DFT results

With r2SCAN meta-GGA, we obtain for Sr2PtZn (P21/m) a volume of 29 Å³/atom. With PBE+U, we obtain for EuInSbBi (P6/mmm, No. 191) a volume of 33 Å³/atom. Calculations on NiAs-type BaO (-1% biaxial strain in the (10-10) plane) with r2SCAN meta-GGA yield a volume of 20 Å³/atom. Calculations on C4H5NO3 (P2_12_12_1, No. 19) (at 4 GPa) with rVV10 yield a volume of 8 Å³/atom. As measured, C4H5NO3 (P212121) at ambient pressure has a volume of 9.41 Å³/atom (133 K, diffraction).